| Compound | Space group | System | Functional | Remark | Theoretical band gap [eV] | observed |
|---|---|---|---|---|---|---|
| C11H7N | P21 | +0.75% biaxial strain in the (001) plane | HSE06+D3(BJ) | - | 3.39 | - |
| Mg1 Mn3 Se1 Te3 | #38 | - | PBEsol+DMFT | not the ground state | 2.31 | - |
| Cu2 Hf1 Mg1 Te4 | #121 | - | hybrid DFT (HSE06) | - | 1.86 | - |
| In1 Ni4 Sb1 Sn2 | #139 | - | DFT-LDA | - | 0.00 | - |
| WCuNi6 | P4/mmm | - | DFT (r2SCAN) | - | 0.00 | - |
| Ge1 Se3 Tl2 | #2 | ε_biax = -1.5% in the (001) plane | hybrid DFT (HSE06) | - | 1.68 | unstrained Ge1 Se3 Tl2 (triclinic, P-1): band gap = 1.7 eV |
| Mo15 W1 | #221 | - | hybrid DFT (HSE06) | - | 0.00 | - |
| Hg2 K1 Pb2 Rb3 | #6 | - | hybrid DFT (HSE06) | - | 0.46 | - |
| Sr4As2ClBr | P1 | - | hybrid DFT (HSE06) | - | 2.08 | - |
| alpha-cristobalite GeO2 | #92 | - | WC | - | 3.55 | GeO2 (rutile, P42/mnm): band gap = 4.68 eV (10 K, optical absorption) |
| Ba1 Bi1 P1 S4 | #12 | - | hybrid DFT (HSE06) | - | 0.00 | - |
| Pb6STe5 | C2/m | -2% biaxial strain in the (010) plane | hybrid DFT (HSE06) | - | 0.90 | - |